SbB7N8 (space group No. 38)
functional: rev-vdW-DF2
remark: doubtful
lattice constant b: 13.11 Å

ZrH4 (space group No. 63)
functional: PBEsol
remark: doubtful
lattice constant b: 10.48 Å

SeS (space group No. 5), C2 configuration, 100% heteroatomic pairs
functional: PBE+D3(BJ)
remark: doubtful
lattice constant b: 4.114 Å
lattice constant c: 7.136 Å

CaFeOS (space group No. 63)
functional: PBE
remark: doubtful
lattice constant b: 12.08 Å

GaB3N4 (space group No. 44), pressurized to 3 GPa
functional: r²SCAN+rVV10
remark: doubtful: two programs disagree under rev-vdW-DF2
lattice constant b: 12.42 Å

beta-Mn2V2O7, (100)-plane biaxial strain: +3%
functional: r²SCAN
lattice constant b: 8.982 Å
lattice constant c: 5.160 Å
density ρ: 3.823 g/cm³
average nearest-neighbor distance: 1.809 Å
smallest first-neighbour distance of manganese: 2.077 Å
measured: Mn2V2O7 (beta, monoclinic, C2/m): a = 6.713, b = 8.725, c = 4.969 Å (diffraction, on the paper's own axes); unstrained Mn2V2O7 (thortveitite type, C2/m): density = 3.8 g/cm³ (X-ray)

AgCu3O2 (space group No. 64), +2% axial strain in the [100] direction
functional: PBEsol
remark: doubtful
lattice constant b: 6.765 Å
lattice constant c: 8.423 Å

MoS3, 2D slab, uniaxial Δa/a_0 = +1.5%, with a the shortest lattice vector
functional: PBE
remark: doubtful: the cell may not be fully relaxed
lattice constant b: 6.799 Å
out-of-plane distance between the outermost atoms: 6.954 Å
in-plane lateral strain: 1.878 %

Sc2Te3 (space group No. 15), (001)-plane biaxial strain: +3%
functional: PBEsol
lattice constant b: 7.501 Å
lattice constant c: 7.334 Å
density ρ: 6.029 g/cm³
average nearest-neighbor distance: 2.914 Å
smallest first-neighbour distance of scandium: 2.907 Å
distance from scandium to the furthest atom in its first coordination sphere: 3.035 Å
measured: unstrained Sc2Te3 (hexagonal): density = 5.29 g/cm³ (298 K)

SnO (space group No. 31), +1% axial strain in the [001] direction
functional: PBE+D3(BJ)
remark: doubtful
lattice constant b: 5.706 Å
lattice constant c: 3.906 Å

SnPtS2Te2 (space group No. 10)
functional: PBEsol
lattice constant b: 3.903 Å
lattice constant c: 6.628 Å
density ρ: 7.271 g/cm³
average nearest-neighbor distance: 2.533 Å
conventional unit cell angle β: 95.38 deg
smallest first-neighbour distance of sulfur: 2.392 Å

AsPO5 (space group No. 9)
functional: PBE
lattice constant b: 17.34 Å
lattice constant c: 5.017 Å
density ρ: 2.896 g/cm³
average nearest-neighbor distance: 1.588 Å
conventional unit cell angle β: 123.0 deg

CuSbF4 (space group No. 65), pressurized to 8 GPa
functional: PBEsol
remark: doubtful
lattice constant b: 6.471 Å
smallest first-neighbour distance of copper: 1.956 Å

GeS, 2D slab, uniaxial Δa/a_0 = -0.75%, with a the shortest lattice vector
functional: PBE
remark: doubtful
lattice constant b: 4.567 Å

InCl (space group Cmcm)
functional: r²SCAN
remark: doubtful
lattice constant b: 12.34 Å

In2ZnGe (space group No. 63)
functional: PBE
remark: doubtful
lattice constant b: 6.646 Å
average distance from the In site to its 13 nearest neighbors: 3.362 Å

TaNbO5 (space group No. 10)
functional: r²SCAN
lattice constant b: 3.557 Å
density ρ: 4.869 g/cm³
average nearest-neighbor distance: 1.856 Å
conventional unit cell angle β: 90.05 deg
distance from oxygen to the furthest atom in its first coordination sphere: 1.924 Å

VHfS2Se2, 2D slab
functional: PBE
lattice constant b: 6.102 Å
average nearest-neighbor distance: 2.483 Å
out-of-plane distance between the outermost atoms: 3.317 Å
smallest first-neighbour distance of vanadium: 2.412 Å

CuBiF4 (space group No. 65), pressurized to 8 GPa
functional: PBEsol
lattice constant b: 6.825 Å
lattice constant c: 3.845 Å
density ρ: 6.939 g/cm³
average nearest-neighbor distance: 2.051 Å
average distance from the Bi site to its 6 nearest neighbors: 2.263 Å

AuO2 (space group Cmcm)
functional: rVV10
remark: doubtful
lattice constant b: 10.53 Å
lattice constant c: 5.075 Å

CsRbCl8 (space group Pc), -1.5% biaxial strain in the (100) plane
functional: PBE
lattice constant b: 7.460 Å
density ρ: 2.463 g/cm³
average nearest-neighbor distance: 2.487 Å
smallest first-neighbour distance of cesium: 3.498 Å

InNa3Se2 (space group No. 47), pressurized to 1 GPa
functional: r²SCAN
remark: doubtful: the k-mesh, or the interpolation on it, may be too coarse
lattice constant b: 5.346 Å
density ρ: 3.169 g/cm³
average nearest-neighbor distance: 2.732 Å
smallest first-neighbour distance of selenium: 2.673 Å
relative volume change: -5.191 %

HfMoO5 (space group No. 12), -1.6% axial strain in the [100] direction
functional: PBEsol
remark: doubtful
lattice constant b: 7.677 Å
lattice constant c: 7.170 Å
density ρ: 5.910 g/cm³
smallest first-neighbour distance of molybdenum: 1.762 Å
distance from molybdenum to the furthest atom in its first coordination sphere: 2.024 Å
mean transverse strain ε_trans: 1.403 %

AuCuO4 (space group No. 38), pressurized to 1 GPa
functional: PBE+D3(BJ)
remark: doubtful
lattice constant b: 2.992 Å
average nearest-neighbor distance: 1.976 Å
smallest first-neighbour distance of gold: 2.027 Å
distance from gold to the furthest atom in its first coordination sphere: 2.029 Å